{"formula": "ordered AlSb0.25As0.75", "sg": "Amm2", "xc": "PBE0@PBE", "calculated minimum direct energy gap [eV]": 2.023}
{"formula": "Ge1 O6 Ru2 Sr1", "sg": "P4/mmm", "case": "pressure: 2 GPa", "xc": "WC", "spin polarization P close to the Fermi level [%]": -0.31}
{"formula": "ordered CdSe0.5Te0.5", "sg": "R3m", "case": "biaxially strained by -3% in the (0001) plane", "xc": "PET-OMat-S+D3(BJ) (machine-learned potential)", "strain energy [meV atom⁻¹]": 13.06, "average of the two in-plane principal stresses (tension taken as positive) [GPa]": -2.256}
{"formula": "zinc metasilicate", "sg": "R32", "case": "uniaxial [11-20] strain of +4.5%", "experiment": "unstrained ZnSiO3 (C2/c): volume = 11.05 Å³/atom (diffraction)", "xc": "MACE-MPA-0 (machine-learned potential)", "average volume per atom [A^3/atom]": 9.3}
{"formula": "Ge3 S1 Se3 Sn1", "sg": "Pm", "case": "uniaxial [001] strain of +3%", "xc": "GW (G0W0@PBE)", "calculated minimum direct energy gap [eV]": 1.154}
{"formula": "N2 Sc1 Y1", "sg": "P4/mmm", "xc": "DFT (PBE)", "average volume per atom [A^3/atom]": 13.2}
{"formula": "Cd2 S5 Se1 Te2 Zn6", "sg": "Cmm2", "xc": "PET-OMAD-S (machine-learned potential)", "average volume per atom [A^3/atom]": 23.0}
{"formula": "PbZrO3", "sg": "P4mm", "case": "+2.4% biaxial strain in the (100) plane", "xc": "rVV10", "average electron effective mass [m_0]": 0.34}
{"formula": "ordered Ge0.5Si2.5N4", "sg": "I-4", "case": "biaxially strained by +2% in the (110) plane", "xc": "GFN1-xTB (tight binding)", "remark": "doubtful", "mh* (harmonic average over directions) [m_0]": 2.877}
{"formula": "ScTaCl8", "sg": "P2", "xc": "SevenNet-l3i5+D3(BJ) (machine-learned potential)", "remark": "without LO-TO splitting", "ω_max(Γ) [cm^-1]": 406}
{"formula": "C2 N4 Nb3 Zr3", "sg": "P4mm", "case": "biaxially strained by -1.5% in the (001) plane", "xc": "DFT (PBE)", "a-axis lattice constant [angstrom]": 3.150, "cell parameter along the c axis [angstrom]": 13.73, "crystallographic density Dx [g cm⁻³]": 7.708, "mean nearest-neighbor separation [angstrom]": 2.217, "distance from zirconium to the closest atom in its first coordination shell [angstrom]": 2.228, "maximum first-shell bond length around zirconium [angstrom]": 2.369}
{"formula": "Ga7 Te10", "sg": "R32", "case": "pressure: 8 GPa", "xc": "rSCAN", "calculated E_gap [eV]": 0.92}
{"formula": "Pb3 S2 Se1", "sg": "P-3m1", "xc": "r2SCAN meta-GGA", "formation energy [eV/atom]": -0.69}
{"formula": "Co7 Ni1 P4", "sg": "Pm", "xc": "DFT (PBE)", "average volume per atom [A^3/atom]": 10.7}
{"formula": "TaCr5N6", "sg": "P-6m2", "xc": "DFT (PBE)", "average volume per atom [A^3/atom]": 8.6}
{"formula": "ordered Ta0.375Nb0.625N", "sg": "P3m1", "case": "uniaxial [0001] strain of +1%", "xc": "r2SCAN meta-GGA", "average volume per atom [A^3/atom]": 10.9}